DFT results

compound & symmetry & system & functional & remark & electron work function [eV] & lab value \\
\hline
Si2CGe & Pmn21 & (110) surface, 9.2 Å film & r²SCAN & - & 4.38 & - \\
cubic palladium diantimonide(001) surface & Pa-3, cubic & 6.5 Å slab & vdW-DF-C09 & doubtful & 4.58 & - \\
hcp nickel(10-10) surface & P63/mmc, hexagonal & 6.5 Å slab & GGA-PBE & - & 4.96 & Ni (Fm-3m): work function 5.35 eV \\
tetragonal CoMo2(101) surface & I4/mcm, tetragonal & 9.2 Å slab & GGA-PBEsol & - & 4.61 & - \\
W3Mo4 & C2/m & (001) surface, 5.2 Å film & GGA-PBE & - & 3.72 & - \\
monoclinic Al2NiCo(001) surface & P21, monoclinic & 13.7 Å slab & r²SCAN & - & 4.51 & - \\
titanium monosilicide & - & (100) surface slab, thickness of about 11 Å, with substitution of the outermost Ti by Hf & GGA-PBE & - & 3.52 & - \\
manganese phosphide & - & (100) surface slab, thickness: approx. 8 Å & GGA-PBE & - & 4.84 & - \\
rhombohedral PtTe & R-3m, rhombohedral & two-dimensional crystal, 2 ML & r²SCAN & - & 4.72 & - \\
TaN & P63/mmc & (10-10) surface, 7.5 Å film & GGA-PBEsol & - & 4.42 & TaN (phase not stated): work function 4.3 eV (film, approximate, gate metal) \\
HfZr3 & P63/mmc & (0001) surface, 10.2 Å film & PW91 & - & 4.29 & - \\
Ti2CN & R-3m & (11-20) surface, 7.6 Å film & GGA-PBE & - & 3.64 & - \\
hexagonal VHfN2(11-20) surface & P-6m2, hexagonal & 5.9 Å slab & GGA-PBEsol & - & 3.81 & - \\
trigonal TaGeSi(0001) surface & P3212, trigonal & 11.1 Å slab & GGA-PBE & - & 4.22 & - \\
orthorhombic HfSrTe6 & Amm2, orthorhombic & two-dimensional crystal, 1L & LDA & doubtful & 4.71 & - \\
cubic molybdenum ditelluride(001) surface & Pa-3, cubic & 13.5 Å slab & GGA-PBE & doubtful: the cells may differ in a second way, such as a distortion that only some of them made, so their differences needn't come from the stated change & 4.67 & MoTe2 (2H, P63/mmc): work function 4.8 eV ((001) face, 300 K, photoelectron spectroscopy) \\